Calculated properties

AuGa (space group Cmmm) by r2SCAN meta-GGA => volume 19 Å³/atom; vs experiment: AuGa (Pnma): volume = 17.14 Å³/atom (diffraction)
AlB<sub>7</sub>As<sub>8</sub> (space group Pmm2) by rev-vdW-DF2 => hole mass (harmonic mean over directions) 0.374 m_e
LiBaB3S6 (space group Cc), +3% biaxial strain in the (001) plane by DFT (PBE) => energy relative to the unstrained cell 5.645 meV/atom, mean in-plane stress, positive in tension 1.317 GPa
Na2O (space group Pn-3m), on the lattice of Ag2O by RPBE => elastic constant C11 35.30 GPa, elastic constant C12 47.77 GPa, elastic constant C44 11.80 GPa